First-principles data

With HISS, we obtain for C4H10N2O4 (Pccn) (+2% biaxial strain in the (010) plane, other dimensions held) an average electron effective mass of 2.52 m_e. In the lab, unstrained Mg2SiO4 (Pnma) shows a volume of 10.34 Å³/atom (diffraction). Calculations on dimagnesium silicate (P-3m1) (-2.4% biaxial strain in the (0001) plane) with DFT-HSE06 yield a cell volume per atom of 10.0 Å³ per atom. Calculations on Br6 Pd1 Sr1 (R-3) with DFT-HSE06 yield a cell volume per atom of 31.3 Å³ per atom. Calculations on MnPtO4 (C2/m) with r²SCAN+rVV10 yield an a of 9.961 Å, a b of 2.990 Å, a lattice constant c of 5.190 Å, a volumetric mass density of 7.900 g/cm³, an average nearest-neighbor distance of 1.935 Å and a β (conventional cell) of 121.3 degrees. With DFT-PBEsol, we obtain for YLuIn2O6 (P-3m1) (remark: doubtful) a directional harmonic mean hole mass ⟨1/mh*⟩⁻¹ of 1.317 m_e. Calculations on Hg1 Pb1 Se2 (P4/mmm) with MS2 yield a density of states N(E) averaged over approximately EF ± 0.2 eV of 0.254 states/eV per atom and a mean magnitude of the group velocity on the Fermi surface of 6.376 10⁵ m/s. With DFT-PBEsol, we obtain for β-TiPt a ΔHf of -0.78 eV atom⁻¹. Calculations on titanium(IV) selenide (P63mc) (at 2 GPa) with OFR2 (remark: doubtful: the average over energy may be far from the value at the Fermi level itself, and can even change the other way) yield a density of states N(E) averaged over approximately EF ± 0.2 eV of 0.307 states/eV per atom. With BLYP, we obtain for Co1 Hf1 Si1 (Pnma) (+2.4% biaxial strain in the (001) plane) a density of states N(E) averaged over approximately EF ± 0.4 eV of 0.694 states/eV per atom. With HSE06+D3, we obtain for C28H12F4N4O2S2 (P-1) a computed VBM–CBM gap of 0.75 eV. With MGGAC, we obtain for PrNi5 (P6/mmm) (+2.4% biaxial strain in the (0001) plane) (remark: doubtful) a magnetic moment of 0.64 μB/atom. With DFT-HSE06, we obtain for As2 Mn1 Sc6 (P-62m) a computed VBM–CBM gap of 0.00 eV. Calculations on Cl4 Mn1 Sr1 (P2/m) with DFT-HSE06 yield a computed VBM–CBM gap of 4.95 eV. Calculations on Se4 Te2 V1 W2 (P3m1) with vdW-DF-cx yield a magnetic moment of 0.10 μB/atom. With PET-OMat-S (machine-learned potential), we obtain for Mn2B2Ge (Cmmm) a lowest optical-branch frequency at the BZ center (negative for an imaginary mode) of 150.7 cm-1. With BLYP, we obtain for Ba1 Fe1 P2 Pt1 (F222) (remark: doubtful: it includes the strain energy of another functional's geometry) a ΔHf of -0.70 eV atom⁻¹. Calculations on Fe7 Re4 Rh1 Si4 (P-43m) with DFT-PBEsol yield a cell volume per atom of 12.0 Å³ per atom. With HSE12s, we obtain for Cu2 Ni6 Zn1 (Fmmm) (remark: doubtful: it relaxed to a cell whose proportions differ from the given one's by over 8%) a density of states N(E) averaged over approximately EF ± 0.2 eV of 0.258 states/eV per atom, a spin polarization ratio near the Fermi energy of -15.22 % and a max. atomic spin moment ms of 1.023 Bohr magnetons. As measured, unstrained CrSi2 (P6422) has a volume of 12.02 Å³/atom (diffraction). With DFT-PBEsol, we obtain for C40 chromium disilicide (P6222) (+0.75% biaxial strain in the (0001) plane) a cell volume per atom of 11.7 Å³ per atom. With DFT-HSE06, we obtain for Ga3B3As4Sb2 (P3m1) a computed VBM–CBM gap of 0.60 eV. Calculations on caesium niobate (R3m) with DFT-HSE06 yield a ΔHf of -2.37 eV atom⁻¹. Calculations on Al2 As1 B1 Sb2 (P3m1) with HSE12s yield a cell volume per atom of 23.8 Å³ per atom. Calculations on Ag1 As1 C2 Mn4 (P-6m2) with PET-OMat-S (machine-learned potential) (remark: without LO-TO splitting) yield a highest phonon wavenumber at q = 0 (without LO–TO splitting) of 582 cm-1. Calculations on Ni2 V1 Zn3 (P4/mmm) with r²SCAN+rVV10 yield a density of states N(E) averaged over approximately EF ± 0.2 eV of 0.549 states/eV per atom. With MACE-MPA-0 (machine-learned potential), we obtain for Bi2 Sb2 Se3 Te3 (Pm) (remark: without LO-TO splitting) a highest phonon wavenumber at q = 0 (without LO–TO splitting) of 166 cm-1. Calculations on Ca1 Cs2 S4 Zn2 (C2/m) with DFT-HSE06 (remark: without LO-TO splitting) yield a highest phonon wavenumber at q = 0 (without LO–TO splitting) of 317 cm-1. Calculations on YAlO2S (P4mm) with DFT-r2SCAN yield an energy at which optical absorption first reaches 10 per micrometre of 4.964 eV, a 589 nm reflectivity of 13.55 %, a RI at 589 nm of 2.165, an extinction coefficient at 589 nm of 0.000, a RI at 193 nm of 2.579 and an extinction coefficient at 193 nm of 1.224. With DFT-PBEsol, we obtain for Al1 In1 S2 (Cm) a cell volume per atom of 23.4 Å³ per atom. With vdW-DF2, we obtain for C34H44 (P-1) (at 0.5 GPa) a computed smallest valence-to-conduction band gap at the same k-point of 1.515 eV. With DFT-PBEsol, we obtain for Cu2 Sc1 Ti1 (P4/mmm) a density of states N(E) averaged over approximately EF ± 0.2 eV of 1.110 states/eV per atom, a mean magnitude of the group velocity on the Fermi surface of 2.374 10⁵ m/s, a spin polarization ratio near the Fermi energy of 23.09 % and a max. atomic spin moment ms of 0.376 Bohr magnetons. Calculations on Cu8 In2 Sb1 (C2/m) with DFT-r2SCAN yield a density of states N(E) averaged over approximately EF ± 0.4 eV of 0.245 states/eV per atom. Calculations on S4 Te2 Zr3 (P-3m1) with rev-vdW-DF2 yield a cell volume per atom of 24.9 Å³ per atom.